Calculated properties

* Sr4Ni3Bi8 (P-4m2): r2SCAN+rVV10 d_NN(Ni–Bi) 2.54 angstrom, shortest Bi–Bi bond length 3.22 angstrom, d_NN(Sr–Ni) 3.38 angstrom
* CsOsHCl6 (No. 2): r2SCAN+rVV10 mean atomic volume 25 Å3/atom
* Y4TiSi2O9F6 (No. 63): r²SCAN stiffness coefficient c44 54.4 GPa, stiffness coefficient c55 33.9 GPa, stiffness coefficient c66 57.4 GPa
* Cu8ZnIn3 (No. 160): r²SCAN EFG tensor eigenvalue V_zz for Zn -0.53 ×10²¹ V/m², quadrupole asymmetry parameter for zinc 0.00, Zn NQCC (absolute value) 1.56 MHz, highest nuclear quadrupole resonance frequency of zinc 0.468 MHz
* Y2ZrTe4 (No. 12): r2SCAN+rVV10 E_f -1.4 eV atom⁻¹
* ordered Zr0.5Ti1.5Cu (No. 99): r²SCAN EFG tensor eigenvalue V_zz for Zr -6.40 ×10²¹ V/m², quadrupole asymmetry parameter for zirconium 0.00, Zr NQCC (absolute value) 27.2 MHz, highest nuclear quadrupole resonance frequency of zirconium 8.17 MHz
* Zr3SnC2 MAX phase: r²SCAN d_NN(Zr–C) 2.27 angstrom, d_NN(Zr–Sn) 3.12 angstrom
* CsRb2SbCl6 (R3): r2SCAN+rVV10 Sb 5p electron count per atom (filled states) 1.9, Cl 3p electron count per atom (filled states) 5.6, occupied Cl 3p band centre relative to the VBM -1.93 eV
* Ag2Zn3Al (No. 12): r²SCAN mean atomic volume 16 Å3/atom
* La2Cu4ZnSi3 (P-4m2): r²SCAN average QTAIM charge of La 1.52 e, average QTAIM charge of Cu -0.41 e, average QTAIM charge of Zn 0.00 e, average QTAIM charge of Si -0.46 e
* CoTe2I (No. 2): r2SCAN+rVV10 EFG tensor eigenvalue V_zz for Co -1.62 ×10²¹ V/m², quadrupole asymmetry parameter for cobalt 0.69, Co NQCC (absolute value) 16.5 MHz, highest nuclear quadrupole resonance frequency of cobalt 3.36 MHz, EFG tensor eigenvalue V_zz for I -42.9 ×10²¹ V/m², quadrupole asymmetry parameter for iodine 0.04
* LaHfIr (No. 129): r²SCAN average QTAIM charge of La 1.18 e, average QTAIM charge of Hf 1.45 e, average QTAIM charge of Ir -2.63 e
* Sc3Ru3Ga2B (P-62m): r²SCAN bulk modulus B 152 GPa
* BaAg2MgF6 (No. 14): r²SCAN EFG tensor eigenvalue V_zz for Ag -5.87 ×10²¹ V/m², quadrupole asymmetry parameter for silver 0.41, EFG tensor eigenvalue V_zz for Ba -14.6 ×10²¹ V/m², quadrupole asymmetry parameter for barium 0.55, Ba NQCC (absolute value) 83.4 MHz, highest nuclear quadrupole resonance frequency of barium 43.8 MHz
* CaIrO3 (Pnma): r²SCAN bulk modulus B 194 GPa; vs expt.: bulk modulus = 198 GPa (single crystal, single-crystal compression to 8 GPa)
* Rb2Na2CdP2 (No. 166): r2SCAN+rVV10 average electron effective mass 0.28 mₑ
* cubic lanthanum titanium trioxide: r2SCAN+U B 189 GPa
* MgRuNbO6 (No. 102): r²SCAN Ru NQCC (absolute value) 17.0 MHz, highest nuclear quadrupole resonance frequency of ruthenium 4.68 MHz, EFG tensor eigenvalue V_zz for Nb -2.24 ×10²¹ V/m², quadrupole asymmetry parameter for niobium 0.57, Nb NQCC (absolute value) 17.3 MHz, highest nuclear quadrupole resonance frequency of niobium 2.81 MHz
* Rb2NiAuO4 (No. 8): r2SCAN+U stiffness coefficient c11 70.3 GPa, stiffness coefficient c12 26.1 GPa, stiffness coefficient c13 26.1 GPa, stiffness coefficient c22 23.9 GPa, stiffness coefficient c23 15.2 GPa, stiffness coefficient c33 189 GPa
* La2Pd5Sn (No. 107): r²SCAN average QTAIM charge of La 1.59 e, average QTAIM charge of Pd -0.65 e, average QTAIM charge of Sn 0.07 e
* Cs6PoO6 (R-3): r²SCAN Cs 5p electron count per atom (filled states) 5.9, occupied Cs 5p band centre relative to the VBM -8.01 eV, Po 6p electron count per atom (filled states) 1.4, occupied Po 6p band centre relative to the VBM -3.60 eV, O 2p electron count per atom (filled states) 5.2, occupied O 2p band centre relative to the VBM -0.97 eV
* BaNi (No. 194): r2SCAN+rVV10 reflectance dip wavelength 660 nm, R_min at the reflectivity dip 42 %
* Sc5Ni2Cu (No. 140): r²SCAN EFG tensor eigenvalue V_zz for Ni -4.08 ×10²¹ V/m², quadrupole asymmetry parameter for nickel 0.08, Ni NQCC (absolute value) 16.0 MHz, highest nuclear quadrupole resonance frequency of nickel 8.00 MHz, EFG tensor eigenvalue V_zz for Cu 2.15 ×10²¹ V/m², quadrupole asymmetry parameter for copper 0.00
* HfNbGe2Sb2 (No. 99): r²SCAN Fermi-level density of states g(E_F) in the presence of SOC 0.26 per eV per atom